[PBEsol] orthorhombic Ti₂V₂CN₃ (#65), +1.2% uniaxial strain along [001]: volume = 9.1 Å³ per atom
[r2SCAN] rhombohedral HfSn₃S₇Se (#160), -2.4% biaxial strain in the (0001) plane: volume = 23.2 Å³ per atom
[HSE06] monoclinic MgGa₂Se₃Te (#5): volume = 27.4 Å³ per atom
[PET-MAD-S 1.6+D3(BJ) (machine-learned potential)] monoclinic C₁₂H₁₂S₄ (#14), at 2 GPa (remark: doubtful: the cell isn't fully relaxed): volume = 9.0 Å³ per atom; vs experiment: C12H12S4 (P21/c) at ambient pressure: volume = 10.66 Å³/atom (296 K, diffraction)
[HSE06] tetragonal MgCdZnPbS₄ (#82): volume = 25.3 Å³ per atom
[PET-MAD-S 1.6 (machine-learned potential)] Ni3C (P6322), +1.5% biaxial strain in the (10-10) plane: volume = 9.7 Å³ per atom
[HSE06] wurtzite CdTe (P63mc): volume = 35.3 Å³ per atom; vs experiment: CdTe (F-43m): volume = 34.01 Å³/atom (diffraction)
[r2SCAN] hexagonal K₂NaBi (#194): volume = 39.6 Å³ per atom